crystal & symmetry & method & result & expt. \\
\hline
MgO & Fm$\bar{3}$m & HSE & formation enthalpy -2.80 eV per atom & formation enthalpy = -600 kJ/mol (powder, tabulated experimental enthalpy) \\
β-FeB & Pnma & revPBE+D3 & average volume per atom 7.7 Å3/atom & volume = 8.23 Å³/atom (300 K, diffraction) \\
Os$_{2}$Si$_{3}$ & Pbcn & GGA-PBEsol & average volume per atom 13.9 Å3/atom & volume = 13.74 Å³/atom (diffraction) \\
L12 Pt$_{3}$Lu & - & r2SCANh & formation enthalpy -1.17 eV per atom & - \\